{"formula": "WTiO4", "sg": "Cmmm", "case": "+2% uniaxial strain along [010]", "xc": "DFT-PBE", "longest O–X distance (X = first-shell neighbor) [Å]": 2.068, "average lateral strain [%]": -0.325}
{"formula": "cadmium(II) chloride", "sg": "P-3m1", "xc": "DFT (LDA)", "E − E(R-3m) [meV per atom]": 0.57}
{"formula": "InCu₇O₄", "sg": "P2/m", "xc": "DFT-PBEsol", "unit-cell edge length a [Å]": 4.272, "c-axis length [Å]": 6.852, "density [g/cm³]": 6.316, "mean nearest-neighbour (NN) spacing [Å]": 1.885, "β angle of the conventional unit cell [deg]": 101.2}
{"formula": "orthorhombic perovskite barium titanium oxide", "case": "-1% isotropic strain within the (010) plane", "xc": "DFT-PBE", "volume [Å^3/atom]": 13, "experimental value": "unstrained BaTiO3 (Amm2): volume 12.85 Å³/atom (diffraction)"}